Simulation summary

nickel monosilicide (NiSi) [P4/mmm, no. 123], (110) facet, 9.2 Å thick layer
functional: r²SCAN
electron work function: 4.82 eV
experimental value: NiSi (Pnma): work function = 4.82 eV

Rh2Pd intermetallic [I4/mmm, no. 139], (100) facet, 5.4 Å thick layer
functional: BLYP
remark: doubtful: it includes the strain energy of another functional's geometry
surface energy γ: 1.45 J m⁻²

ScTi4Rh5 intermetallic [P4/mmm, no. 123]
functional: PBEsol
bulk modulus B0: 191 GPa

MnCo4Ni4 intermetallic [I4/mmm, no. 139]
functional: PBEsol
remark: without LO-TO splitting
maximum zone-center phonon frequency (no LO-TO splitting): 272 1/cm

Ta4Ir5 intermetallic [I4/mmm, no. 139]
functional: r²SCAN
density of states N(E) averaged over approximately EF ± 0.4 eV: 0.598 states/eV per atom

TaAlB [Cmcm], (100) surface, 8.2 Å film
functional: r²SCAN
mean nearest-neighbour (NN) spacing: 2.201 Å
slab thickness between the outermost nuclei: 6.855 Å
closest atom–atom distance: 1.700 Å

ErAu4 intermetallic [I4/m, no. 87], (110) facet, 4.7 Å thick layer
functional: PBEsol
surface energy γ: 1.12 J m⁻²

Ti2Ru3Ir3Al4 intermetallic [Imm2, no. 44], neutral aluminum antisite on the ruthenium site (site 2 of 3), 24-atom supercell, elemental reference states
functional: BEEF-vdW
defect formation energy: 1.54 eV

ordered Cd0.8Zn0.2O (11-20) surface [R3m, no. 160], 7.0 Å thick layer
functional: HISS
theoretical smallest direct gap: 2.555 eV
experimental value: Cd0.8Zn0.2O (alloy, Fm-3m): optical gap = 2.52 eV (film, Optical gap)

As3 In6 P2 Sb1 [P3m1, no. 156], neutral indium vacancy defect (site 2 of 6), 36-atom supercell, elemental reference states
functional: MACE-MPA-0 (machine-learned potential)
defect formation energy: 1.58 eV

N2 S2 Si1 V2 (11-20) surface [P-6m2, no. 187], 7.5 Å thick layer
functional: r²SCAN
electron affinity (EA): 5.49 eV

TiCr [P63/mmc]
functional: r²SCAN
density of states N(E) averaged over approximately EF ± 0.4 eV: 1.277 states/eV per atom

Pt2Sn3 intermetallic [P6_3/mmc, no. 194], germanium substituting for platinum, dopant: Ge, 6.25%
functional: HSE06
density of states N(E) averaged over approximately EF ± 0.4 eV: 0.265 states/eV per atom

Br1 Cs4 F1 H2 [Pmmm, no. 47]
functional: PET-MAD-S 1.6 (machine-learned potential)
bulk modulus B0: 13 GPa

Ni2AuInSb (nickel gold indium antimonide) [P3m1, no. 156], neutral nickel self-interstitial, 45-atom supercell, elemental reference states
functional: r²SCAN
defect formation energy: 0.23 eV

ordered HgSe0.5Te0.5 [Fdd2, no. 43]
functional: HSE06
theoretical band gap: 0.00 eV